{"compound": "ScTiCu₄Ga₂", "space_group": "No. 123", "method": "MACE-MPA-0 (machine-learned potential)", "lowest Γ-point phonon frequency excluding acoustic modes (imaginary reported as negative) [cm^-1]": -45.75}
{"compound": "Pd9InSn2", "space_group": "P4/mmm", "method": "DFT (LDA)", "D(E) averaged from about 0.4 eV below to about 0.4 eV above EF [states/eV per atom]": 0.643}
{"compound": "cesium hexachlorocerate(IV)", "space_group": "No. 164", "method": "hybrid DFT (HSE06)", "atomic volume [Å3/atom]": 34, "lab value": "volume = 32.48 Å³/atom (diffraction)"}
{"compound": "Ba₂BiH", "space_group": "No. 129", "method": "DFT (LDA)", "remark": "doubtful: it includes the strain energy of another functional's geometry", "formation energy [eV per atom]": -0.9}
{"compound": "CaScSb₂", "space_group": "No. 139", "method": "PET-OMAD-S (machine-learned potential)", "formation energy [eV per atom]": -0.8}
{"compound": "HfCoGa2", "space_group": "Cmcm", "system": "+1% biaxial strain in the (100) plane", "method": "DFT (r2SCAN)", "length of lattice vector a [Å]": 3.953, "unit-cell parameter b [Å]": 9.495, "c-axis lattice parameter [Å]": 6.415, "mass density [g cm⁻³]": 10.40, "⟨dNN⟩ [Å]": 2.485, "shortest Co nearest-neighbour distance [Å]": 2.419}
{"compound": "La₄Y₂Ge₃Se₃", "space_group": "No. 8", "method": "DFT (r2SCAN)", "atomic volume [Å3/atom]": 28}
{"compound": "SnCu₂Zn₃O₆", "space_group": "No. 157", "method": "MN15-L", "theoretical band gap Eg [eV]": 0.0}
{"compound": "3R β-CuCNS", "system": "-0.8% uniaxial strain along [11-20]", "method": "hybrid DFT (HSE06)", "theoretical direct gap Eg,dir [eV]": 3.686, "directional harmonic mean hole mass ⟨1/mh*⟩⁻¹ [mₑ]": 0.691, "strain energy per atom [meV per atom]": 0.038, "stress along the uniaxial loading direction (positive for tension) [GPa]": -0.260, "lab value": "CuCNS (rhombohedral beta-CuCNS, R3m): smallest direct gap = 3.84 eV (film, UV-vis absorption)"}
{"compound": "NaSr₂Fe₂N₃", "space_group": "No. 9", "system": "on the lattice of NaBa2Fe2N3", "method": "PBEsol+DMFT", "theoretical band gap Eg [eV]": 0.0}
{"compound": "KP₆", "space_group": "No. 221", "method": "hybrid DFT (HSE06)", "atomic volume [Å3/atom]": 33}
{"compound": "B₇NSb₆", "space_group": "No. 119", "method": "PET-OMat-S (machine-learned potential)", "formation energy [eV per atom]": 0.6}